Computed values

- intermetallic FeRuPt₄Ni₄ (space group P4mm, #99), under biaxial strain of +1.5% in the (110) plane: HSE06 (remark: doubtful) volume 13.4 Å³/atom
- intermetallic Nb₃Ru₂Mo₂ (space group R3̄m, #166): GGA-PBEsol volume 15.6 Å³/atom
- ordered BaMg₀.₇₅Zn₀.₂₅ (space group P4/mmm, #123): GGA-PBEsol volume 37.1 Å³/atom
- Hf2WS5Te (space group P3m1): rVV10 volume 22.5 Å³/atom
- Ag₂Bi₂CuFeO₈ (space group P4̄, #81): PET-OMat-S (machine-learned potential) volume 16.2 Å³/atom
- Ca2Au4GaGe3 (space group P-4m2), at 8 GPa: GGA-PBEsol volume 18.5 Å³/atom
- Br₄I₂NbTl₂ (space group I4/mmm, #139): SOGGA volume 31.4 Å³/atom
- C₄O₂Se₄ (space group P2₁/c, #14), under biaxial strain of +1.5% in the (010) plane: rVV10 volume 19.2 Å³/atom
- TiAl3-type InPd₃: HSE12s volume 16.0 Å³/atom
- intermetallic Ir₂Co₃PtAl₂ (space group Pmmm, #47), under biaxial strain of -1% in the (001) plane: PET-OMat-S (machine-learned potential) volume 12.9 Å³/atom
- CrRh₂Ge (chromium rhodium germanide) (space group I4/mmm, #139): MACE-MPA-0 (machine-learned potential) volume 13.8 Å³/atom
- 1T-HfSe2 (space group P-3m1): rev-vdW-DF2 volume 24.8 Å³/atom
- N-Nb₂O₅, under biaxial strain of -1.5% in the (100) plane: GGA-PBEsol volume 13.8 Å³/atom; vs measured: unstrained Nb2O5 (C2/c): volume = 11.91 Å³/atom (diffraction)
- PbHfS₃ (lead hafnium sulfide) (space group R3̄c, #167): HSE06 volume 23.1 Å³/atom; vs measured: PbHfS3 (Pnma): volume = 23.40 Å³/atom (diffraction)
- Ca₂Sc₂O₅ (calcium scandium oxide) (space group Pbam, #55), P = 6 GPa: r²SCAN volume 12.5 Å³/atom
- In₄HgTe₃ (indium mercury telluride) (space group P2/c, #13): r²SCAN volume 30.1 Å³/atom